Ca1 Ho1 Pd2 (Fm3̄m), (001)-plane biaxial strain: +1.5% | PBEsol (remark: not the ground state) | magnetic moment per atom 0.91 Bohr magnetons per atom
Mo1 Ni1 Pt1 (Imm2) | r2SCAN (remark: doubtful: it includes the strain energy of another functional's geometry) | E_form -0.24 eV per atom
S2 Ta1, two-dimensional crystal | PBE (remark: doubtful: it includes the strain energy of another functional's geometry) | E_form -1.06 eV per atom
RuFe2Pd (P4/mmm), -1.5% biaxial strain in the (100) plane | MACE-MPA-0 (machine-learned potential) (remark: not the ground state) | volume 13.7 Å3/atom
matlockite-type BaFCl | r2SCAN+D3(BJ) | calculated Eg^dir 5.931 eV
Al2 Se3 (Cc) | PBEsol | calculated Eg^dir 1.839 eV; vs lab value: band gap 3.1 eV
Br1 Cr1 S1 (Pmmn), alternating spin-up and spin-down (010) planes | r2SCAN (remark: doubtful: it includes the strain energy of another functional's geometry) | energy relative to the FM-initialized state 67.69 meV per Cr atom
Fe1 Li1 Si2 (Cmcm) | LDA | volume 12.6 Å3/atom
AgCu2Al (R-3m), at 4 GPa | optB88-vdW | volume 13.7 Å3/atom
ZrNb3Si4 (Pm) | PET-OMat-S (machine-learned potential) | compression modulus 173 GPa
Ta3Co20B6 (Fm-3m) | PBE | a-axis length 10.54 Å
NiAs-type BeSe | PBEsol | crystal density 5.046 g cm⁻³ | average nearest-neighbor distance 2.438 Å | a-axis length 3.486 Å | c-axis length 5.503 Å | minimum distance from Be to any other atom 2.438 Å; vs lab value: BeSe (sphalerite, F-43m): density 4.315 g/cm³
alpha-Bi2O3 (P21/c) | PBE (remark: doubtful: it includes the strain energy of another functional's geometry) | E_form -1.19 eV per atom; vs lab value: formation enthalpy -577 kJ/mol (298 K)
Al1 Cl1 O1, two-dimensional crystal, lattice parameters set to FeOCl values | r2SCAN | CBM depth below vacuum 2.39 eV
Ga1 N1, (0001)-plane biaxial strain: +2% | GLLB-SC | conduction-band effective mass 0.16 m₀; vs lab value: unstrained Ga1 N1 (P63mc): electron mass 0.2 m_e
GeSb2Se2Te2 (I-4m2) | PBE | volume 29.9 Å3/atom